In the lab, ThB6 (Pm-3m) shows a volume of 9.80 Å³/atom (diffraction). At the r2SCAN+D4 level, ThB6 (Pm-3m) shows a volume of 9.8 Å^3/atom.
According to PBEsol, the Nᵢ⁰ defect in hexagonal pentatantalum trisilicide (P6₃/mcm, #193) (Ta-rich case, periodic cell with 32 atoms) (remark: doubtful: it includes the strain energy of another functional's geometry) has an E_f of -3.83 eV.
According to PBE, Sr2NF (R-3m) has a K0 of 54 GPa.
At the LDA level, the TiMo (010) surface (Cmmm, #65) (9.3 Å thin film) shows a work function Φ of 4.90 eV.
According to PET-OMAD-S (machine-learned potential), the CsCl-type IrAl (110) surface (19.0 Å thin film) has a surface energy γ of 2.05 J/m2.
At the PBEsol level, the (100) surface of Ag3Cd (Pnnm) (5.0 Å film) shows a work function Φ of 4.38 eV.
According to LDA, the ordered Mg₀.₅Zn₀.₅Te (112̄0) surface (R3m, #160) (6.6 Å thin film) has an ionization potential (IP) of 5.65 eV.
At the MACE-MPA-0 (machine-learned potential) level, the V_Ga⁰ defect (site 2 of 5) in InGa₅N₆ (P1, #1) (24 atoms per supercell, pure elements as reference) shows an E_f of 6.85 eV.